Within PET-OMat-S (machine-learned potential), Co₈Cu (#139) is found to have a K0 of 174 GPa. TaB (#62) was studied in r2SCAN, where its K0 equals 301 GPa. In the lab, TaB (Cmcm) shows a bulk modulus of 302 GPa (compression measurement). C₁₀H₂F₂O₂S₂ (#15) was studied in rVV10, where its K0 equals 13 GPa. Within GAM, ZnPd2In (Fm-3m) is found to have a K0 of 109 GPa.